DFT results

vdW-DF-C09 gives Li2TaNbO6 (R-3) (remark: without LO-TO splitting) a highest-frequency Γ mode without LO–TO splitting of 893 cm⁻¹.

MACE-MPA-0 (machine-learned potential) predicts that MoSiC2 (P-4m2) (remark: without LO-TO splitting) has a highest-frequency Γ mode without LO–TO splitting of 706 cm⁻¹.

As measured, Si0.5Ge0.5 (diamond-type random alloy, Fd-3m) has a highest zone-centre phonon of 490 cm⁻¹ (film, 300 K, Raman scattering). GFN1-xTB (tight binding) gives hexagonal ordered Si0.5Ge0.5 (P-6m2, no. 187) (-2% axial strain in the [11-20] direction) (remark: without LO-TO splitting) a highest-frequency Γ mode without LO–TO splitting of 383 cm⁻¹.

In experiments on ZnSe (zinc blende, F-43m), the highest zone-centre phonon is 205 cm⁻¹ (powder, 300 K, Raman scattering). PBEsol predicts that wurtzite ZnSe (P63mc) (remark: without LO-TO splitting) has a highest-frequency Γ mode without LO–TO splitting of 213 cm⁻¹.

Experiment gives GaSb (zinc blende, F-43m) a highest zone-centre phonon of 225.6 cm⁻¹ (Raman scattering). MACE-MPA-0 (machine-learned potential) gives wurtzite gallium antimonide (P63mc, no. 186) (remark: without LO-TO splitting) a highest-frequency Γ mode without LO–TO splitting of 203 cm⁻¹.

r2SCAN predicts that orthorhombic dicalcium silicide (+5.4% shear, axes [100] and [010]) (remark: without LO-TO splitting) has a highest-frequency Γ mode without LO–TO splitting of 272 cm⁻¹.

r2SCAN predicts that Na3As-type sodium antimonide (under biaxial strain of -1.5% in the (0001) plane) (remark: without LO-TO splitting) has a highest-frequency Γ mode without LO–TO splitting of 208 cm⁻¹.

LDA predicts that half-Heusler zirconium nickel tin (F-43m, no. 216) (under biaxial strain of -2% in the (001) plane) (remark: without LO-TO splitting) has a highest-frequency Γ mode without LO–TO splitting of 246 cm⁻¹.

In the lab, unstrained GaAs (F-43m) shows a highest zone-centre phonon of 267.5 cm⁻¹ (zone-centre TO phonon). CHGNet 0.3.0 (machine-learned potential) predicts that GaAs (P63mc) (on the lattice of InAs) (remark: without LO-TO splitting) has a highest-frequency Γ mode without LO–TO splitting of 154 cm⁻¹.

PBEsol gives orthorhombic ordered Ge0.125Si0.875 (Amm2, no. 38) (in the SnSi7 lattice) (remark: without LO-TO splitting) a highest-frequency Γ mode without LO–TO splitting of 469 cm⁻¹.

PBEsol predicts that monoclinic ordered Sc0.8In0.2N (C2/m, no. 12) (remark: without LO-TO splitting) has a highest-frequency Γ mode without LO–TO splitting of 595 cm⁻¹.

PBE predicts that InGaAlSb3 (P3m1) (remark: without LO-TO splitting) has a highest-frequency Γ mode without LO–TO splitting of 302 cm⁻¹.